Calculations on Ga2TeS (P-3m1) (sheared by +4.5% between the [1-100] and [0001] axes) with HSE06+D3 yield a calculated minimum direct energy gap of 1.501 eV, a strain energy per atom of 0.907 meV per atom and a stress in shear of 0.252 GPa.
With EAM (force field), we obtain for Ag3Au5 (Amm2) an average volume per atom of 17 A^3/atom.
Calculations on ScNiGe (P63mc) (on the lattice of ScNiSn) with r²SCAN yield a density of states N(E) averaged over approximately EF ± 0.2 eV of 0.731 states/eV per atom, a ħω_p (directional average) of 3.858 eV, a free-carrier plasma energy in the ab plane of 3.603 eV, an intraband plasma energy for polarisation parallel to the c axis of 4.324 eV, a direction-averaged ρλ of 12.56 10⁻¹⁶ Ω m² and a ρλ perpendicular to the c-axis of 15.10 10⁻¹⁶ Ω m².
Calculations on Sc6NiRu2Ir3 (C2/m) (uniaxially strained by +3% along [010]) with HSE06 yield a density of states N(E) averaged over approximately EF ± 0.4 eV of 0.282 states/eV per atom, a strain energy per atom of 10.51 meV per atom and a σ (uniaxial, tension positive) of 6.788 GPa.
Calculations on Sr2CuZn (R3m) with AM05 yield a density of states N(E) averaged over approximately EF ± 0.2 eV of 0.566 states/eV per atom and a mean carrier speed at the Fermi energy of 5.813 10⁵ m/s.
With PBEsol+D3, we obtain for CsCuC2 (P42/mmc) a calculated minimum direct energy gap of 1.621 eV.
With EAM (force field), we obtain for Ti8Mo2CuNi (I4/mmm) a stiffness matrix element C44 of 84.41 GPa, a polycrystalline Poisson's ratio ν (Hill average) of 0.334, a polycrystalline longitudinal sound velocity of 5.723 km/s, a transverse acoustic velocity vT in polycrystalline form of 2.856 km/s and a Debye temperature (elastic) of 377.1 K.
Calculations on RuTiAl (I4mm) (+6.75% shear strain between [110] and [001]) with PBEsol+DMFT yield a largest local d moment surviving at long times in the paramagnet of 0.299 μB, a largest instantaneous d-shell magnetic moment of 1.614 μB and a mass enhancement m*/m of 1.224.
Calculations on AlCl3 (R-3) (external pressure of 4.5 GPa) with HSE06+D3 yield an average volume per atom of 20 A^3/atom. Experimentally, AlCl3 (C2/m) at ambient pressure has a volume of 22.09 Å³/atom (diffraction).
With rVV10, we obtain for TiSnS3Se (Pm) (remark: without LO-TO splitting) a top zone-centre optical mode of 315 cm^-1.
With LAK, we obtain for NaLi2SeCl (I4mm) a directionally averaged hole effective mass (harmonic mean) of 1.166 m_e.
With r²SCAN, we obtain for Bi2AsSeS (C2/m) an average S nearest-neighbor distance of 2.543 Å and an average Se nearest-neighbor distance of 2.754 Å.